Simulation summary

formula	space group	system	experiment	functional	remark	result
TiO2-II	-	-1.5% biaxial strain parallel to (001), zero out-of-plane strain	unstrained TiO2 (rutile, P42/mnm): highest zone-centre phonon = 826 cm⁻¹ (Raman)	r2SCAN	without LO-TO splitting	ω_max(Γ) 853 cm⁻¹
InCu5Te	No. 123	-	-	MACE-MPA-0 (machine-learned potential)	-	modulus of rigidity (Hill average) 25.95 GPa; E_VRH 70.77 GPa; second-order elastic constant C11 106.6 GPa; second-order elastic constant C12 69.44 GPa; second-order elastic constant C13 74.91 GPa; second-order elastic constant C33 135.7 GPa
Al3InNSb3	No. 160	-	-	mBEEF	-	enthalpy of formation -0.17 eV per atom
GaNi2Sc3	No. 123	-	-	HISS	-	calculated band gap 0.00 eV